Simulation summary

CoPdCu (P-3m1) was studied in DFT-PBEsol, where its magnetic moment equals 0.66 Bohr magnetons per atom.

Within SCAN, cubic VFeIrGe (No. 216) (remark: not the ground state) is found to have a magnetic moment of 0.50 Bohr magnetons per atom.

MnCo3 (Pm-3m) (on the lattice of MnZn3) was studied in BLYP, where its magnetic moment equals 2.18 Bohr magnetons per atom. In the lab, unstrained Co0.75Mn0.25 (alloy, Fm-3m) shows a saturation moment per atom of 0.5 μB (magnetisation).

Within DFT-PBE, rhombohedral Ti3VO6 (No. 146) is found to have a magnetic moment of 0.11 Bohr magnetons per atom.

Within WC, orthorhombic CoCu (No. 65) is found to have a magnetic moment of 0.82 Bohr magnetons per atom.

Within DFT-r2SCAN, cubic Ca4Cr6O13 (No. 217) is found to have a magnetic moment of 0.78 Bohr magnetons per atom.

Within PW91, tetragonal La2TiFeO6 (No. 123) is found to have a magnetic moment of 0.33 Bohr magnetons per atom.

Within MS2, tetragonal VNbO4 (No. 109) is found to have a magnetic moment of 0.33 Bohr magnetons per atom.

tetragonal La2CoO4 (No. 139) (+1% strain applied along the [100] axis) was studied in DFT-PBE (remark: doubtful), where its magnetic moment equals 0.30 Bohr magnetons per atom.

Within DFT-PBE, cubic Mo6CoIr (No. 200) is found to have a magnetic moment of 0.24 Bohr magnetons per atom.

hexagonal Co6TiSiGe5 (No. 183) (external pressure of 15 GPa) was studied in LDA (VWN), where its magnetic moment equals 0.00 Bohr magnetons per atom.

Eu3CoO4 (Pm-3m) was studied in DFT-HSE06, where its magnetic moment equals 2.77 Bohr magnetons per atom.